Calculated properties

As2GaRu3 (space group P212121, orthorhombic) was studied in r²SCAN+rVV10, where its bulk modulus equals 162 GPa.
Rb3Tl4I7 (space group R3) was studied in r2SCAN meta-GGA, where its average volume per atom equals 46.6 Å3/atom.
Within r2SCAN meta-GGA, Al2CuLiS4 (space group Pc, monoclinic) is found to have a heat of formation of -1.22 eV/atom.
Within r²SCAN+rVV10, a BaCsO4Ta(001) slab (space group P4/nmm, tetragonal) is found to have an ionization energy (IE) calculated with a semilocal XC functional of 3.34 eV and an electron affinity (semilocal DFT) of 0.77 eV.
Ge3Ir5Li3Os3Sn5Ta8 (space group Pmm2, orthorhombic) was studied in r2SCAN meta-GGA, where its bulk modulus equals 199 GPa.
ErAuSn (space group P63mc) was studied in r2SCAN meta-GGA (remark: 4f moments left out), where its net magnetic moment μ equals 0.00 μB per atom.
Experiment gives BBaF2GaO3 (P63/m) a volume of 12.54 Å³/atom (diffraction). Within r2SCAN meta-GGA, BBaF2GaO3 (space group P63/m, hexagonal) is found to have an average volume per atom of 12.4 Å3/atom.
When AlBiO3 (perovskite, R3c) is measured, the density is 8.201 g/cm³ (from unit-cell volume). AlBiO3 (space group Pmc21, orthorhombic) was studied in r2SCAN meta-GGA, where its density equals 7.92 g/cm3, its E_compound − E_competing phases equals 52 meV per atom and its cohesive energy (E_coh) equals 5.14 eV/atom.
a La2O7Si2(10-1) slab (space group P21/c, monoclinic) (against: SiC) was studied in band alignment (HSE06, as a correction to r²SCAN), where its HSE06 conduction band offset relative to cubic SiC equals 2.72 eV, its E_v(cubic SiC) − E_v at the HSE06 level equals 1.53 eV and its lower of the HSE06 electron and hole injection barriers from cubic SiC at the lowest-energy surface equals 1.53 eV.
NiPt2Rh2 (space group I4/mmm, tetragonal) was studied in r2SCAN meta-GGA, where its net magnetic moment μ equals 0.19 μB per atom.
Within RPBE, N9ScTi8 (space group I4/mmm, tetragonal) (slab: large) is found to have a RPBE ΔE_ads(*H) of 0.41 eV.
Within r2SCAN meta-GGA, YTh2CN2 (space group P-3m1) is found to have a calculated band gap of 0.00 eV.
Within r2SCAN meta-GGA, O6Ti3V (space group Pc, monoclinic) is found to have a maximum local moment m_max of 1.75 Bohr magnetons, a saturation magnetisation μ_0M_s of 0.00 T, a magnitude of the spin polarization at the Fermi level of 0.00 % and an energy of the lowest non-ferromagnetic order relative to the ferromagnetic state of -36 meV per magnetic atom.
Within HSE06 hybrid DFT, ZrTi2O6 (space group Pnma) is found to have a net magnetic moment μ of 0.00 μB per atom.
Experiment gives BaCaO4Si (P63mc) a volume of 13.17 Å³/atom (diffraction). BaCaO4Si (space group P3m1, trigonal) was studied in r2SCAN meta-GGA, where its average volume per atom equals 14.6 Å3/atom.
an ordered Hf0.5Zr0.5N(10-11) slab (space group P63/mmc, hexagonal) was studied in r2SCAN meta-GGA, where its γ_surf equals 2.35 J/m².
Na2SiB3 (space group R-3m) was studied in r²SCAN+rVV10, where its average volume per atom equals 14.6 Å3/atom.
Within r2SCAN meta-GGA, an ordered Ta0.8Nb0.2Re(100) slab (space group I4/mmm, tetragonal) is found to have an electron work function of 4.78 eV.
ScZr2Ga (space group P4/mmm) was studied in r2SCAN meta-GGA, where its heat of formation equals -0.32 eV/atom.
Within r2SCAN meta-GGA, BaNO5ScSrW (space group Imm2, orthorhombic) is found to have an average volume per atom of 13.6 Å3/atom.
Within HSE06 hybrid DFT, Ag15Sn2P15N32 (space group I-4) is found to have a calculated fundamental gap including spin–orbit effects of 2.76 eV, a density of 6.32 g/cm3 and an E_compound − E_competing phases of 218 meV per atom.
Within r2SCAN meta-GGA, Ba4Cd4Ge19 (space group I-43m, cubic) is found to have a heat of formation of -0.23 eV/atom.
Within r²SCAN+rVV10, AlIn2Se6Tl3 (space group I4/mcm, tetragonal) is found to have a net magnetic moment μ of 0.00 μB per atom.
Within r²SCAN+rVV10, As16CrMg4Sn6Zn5 (space group P-4, tetragonal) is found to have a density of 4.90 g/cm3, an E_compound − E_competing phases of 114 meV per atom, a cohesive energy (E_coh) of 3.03 eV/atom and a DOS at the Fermi level of 0.32 per eV per atom.
an Al3Lu2Re(11-20) slab (space group P63/mmc, hexagonal) was studied in r2SCAN meta-GGA, where its electron work function equals 3.90 eV.
The (112) surface of Cu2MgSnTe4 (space group I-42m) was studied in r²SCAN+rVV10 (remark: may be polar), where its γ_surf equals 0.49 J/m².
Within r2SCAN meta-GGA, Ca2H2Mg3O8Si2 (space group P21/c, monoclinic) is found to have a heat of formation of -2.71 eV/atom.
Within r²SCAN+rVV10, InSb2Tl (space group I-42d, tetragonal) is found to have a net magnetic moment μ of 0.00 μB per atom.
The (001) surface of NaNi30Zn20InGe4 (space group C2/m) was studied in RPBE, where its RPBE molecular adsorption energy of CO2 equals -0.11 eV.
Within r2SCAN meta-GGA, Bi2MoO12PbV2 (space group P-4, tetragonal) is found to have a density of 6.85 g/cm3, an E_compound − E_competing phases of 53 meV per atom and a cohesive energy (E_coh) of 5.15 eV/atom.
As measured, PdSmSn (Pnma) has a volume of 22.48 Å³/atom (diffraction). PdSmSn (space group P-62m, hexagonal) was studied in r2SCAN meta-GGA, where its average volume per atom equals 22.4 Å3/atom.
Within G₀W₀@r²SCAN, Nb5O30V7 (space group P2, monoclinic) is found to have a calculated G₀W₀ gap of 3.28 eV.